Simulation summary

orthorhombic CrNiAs2 (Pnnm) was studied in r2SCAN meta-GGA, where its largest atomic moment equals 2.74 μB, its magnetisation equals 0.00 T, its size of the spin polarisation at Fermi level equals 0.00 % and its lead of parallel spins over the best other order equals -11 meV per magnetic atom. Measurements on Li2CuW2O8 (P-1) find an ordered moment of 0.65 μB (for Cu, at 1.5 K, by neutron diffraction, on a polycrystal). Within HSE06 hybrid DFT, Li2CuW2O8 (P-1) is found to have a largest atomic moment of 0.77 μB, a magnetisation of 0.00 T and a lead of parallel spins over the best other order of -1 meV per magnetic atom. Within r2SCAN+U, mullite-type Bi2Fe2Al2O9 is found to have a largest atomic moment of 3.73 μB, a magnetisation of 0.00 T and a lead of parallel spins over the best other order of -119 meV per magnetic atom. Within HSE06 hybrid DFT, orthorhombic TiVO4 (C2221) is found to have a largest atomic moment of 0.76 μB, a magnetisation of 0.17 T and a lead of parallel spins over the best other order of 7 meV per magnetic atom.